Simulation summary

V10CuAg in C2/m / r2SCAN+SOC / average volume per atom 13.4 Å³/atom
BaSb2O6 in C2/m / GGA-PBEsol (remark: doubtful) / directional harmonic mean hole mass ⟨1/mh*⟩⁻¹ 2.487 m_0
MoTiSe2Te2 in P2/m / rVV10 (remark: without LO-TO splitting) / highest Γ-point phonon frequency 278 cm-1
Ba4SSe3 in Pmmm / GGA-PBEsol / ε∞ (isotropic average) 5.373 / mean long-wavelength refractive index 2.318
YNi3Zn2 in P6/mmm / SevenNet-l3i5 (machine-learned potential) / elastic stiffness constant C44 56.41 GPa / VRH Poisson's ratio 0.312 / longitudinal wave velocity of the polycrystalline aggregate 5.327 km s⁻¹ / S-wave velocity of the polycrystalline material 2.786 km s⁻¹ / θD from elastic constants 377.7 K
CuAu2NiIn in P3m1 / GGA-PBEsol / calculated Eg 0.00 eV
LaY2NC2 in P-3m1, +1% biaxial strain in the (0001) plane / GGA-PBEsol / average volume per atom 16.7 Å³/atom
NbZrCu2 in P4mm / DFT-LDA / average volume per atom 15.3 Å³/atom
AlBP2 in P3m1, +0.5% uniaxial strain along [1-100] / PBE0-1/3 / calculated Eg 2.34 eV
Sc3Ga in I4/mmm / HSE (remark: doubtful: the cell is unstable against strain in DFT) / elastic stiffness constant C11 54.80 GPa / elastic stiffness constant C12 122.2 GPa / elastic stiffness constant C13 26.60 GPa / elastic stiffness constant C33 158.9 GPa / elastic stiffness constant C44 48.54 GPa
Ti2CuAl3 in R-3m / PET-OMat-S (machine-learned potential) / highest zone-center phonon frequency of the computed cell 511.1 cm-1
defect chalcopyrite ZnAl2Te4 / r²SCAN (remark: without LO-TO splitting) / highest Γ-point phonon frequency 326 cm-1
Zn3Al in C2/m, +2% biaxial strain in the (010) plane, other dimensions held / GGA-PBEsol / DOS near EF (about ±0.2 eV) 0.299 states/eV per atom / average electron speed at the Fermi level 13.38 10⁵ m/s / mean in-plane normal stress in the tension-positive convention 3.713 GPa
Mo2Cr3Fe in R-3m, -1.5% uniaxial strain along [11-20] / HSE (remark: without LO-TO splitting) / highest Γ-point phonon frequency 361 cm-1
CaIrCoSi2 in I-4m2 / PBEsol+SOC / DOS near EF (about ±0.2 eV) 0.347 states/eV per atom
AgIn3As2S2 in P-4m2, at 4.5 GPa / DFT-LDA / average volume per atom 23.9 Å³/atom
HfPtS4 in C2/m / PET-OMat-S+D3(BJ) (machine-learned potential) / average volume per atom 19.7 Å³/atom
zinc-blende SnGe, -2.25% biaxial strain in the (110) plane / GFN1-xTB (tight binding) / strain energy per atom 7.625 meV per atom / mean in-plane normal stress in the tension-positive convention -1.985 GPa
ScAl2Ga2N5 in R3m / SevenNet-l3i5 (machine-learned potential) / E_f -1.05 eV per atom
Li2O in Fm-3m, +2.4% biaxial strain in the (110) plane / r²SCAN / average volume per atom 8.3 Å³/atom [lab value: unstrained Li2O (Fm-3m): volume 8.18 Å³/atom (diffraction)]
MgPb4S5 in Immm / PET-MAD-S 1.6 (machine-learned potential) / average volume per atom 25.1 Å³/atom
Pt3In in Cmmm / HISS / DOS near EF (about ±0.2 eV) 0.336 states/eV per atom / average electron speed at the Fermi level 6.426 10⁵ m/s
ScInGa2N4 in P2/m, +1% uniaxial strain along [001] / PBEsol on HSE06 bands with spin–orbit coupling / μn (directional avg., T = 300 K) 565.0 cm²/Vs / electron mobility μe in the loading direction at T = 300 K 645.2 cm²/Vs / μn (⊥ stress, avg., 300 K) 524.9 cm²/Vs
Sn2PtSe6 in P-3m1 / SCAN+rVV10 / E_f -0.40 eV per atom